double perovskite cesium sodium iron chloride by B3LYP => local spin moment on Fe 4.07 μ_B; vs lab value: ordered moment 3.4 μB (for Fe, 1.5 K, neutron powder diffraction)
L12-ordered Fe3Pt by r2SCAN0 => local spin moment on Fe 3.41 μ_B, local spin moment on Pt 0.24 μ_B; vs lab value: ordered moment 2.7 μB (Cu3Au type, for Fe, 4.2 K, atomically ordered), ordered moment 0.5 μB (ordered fcc, for Pt)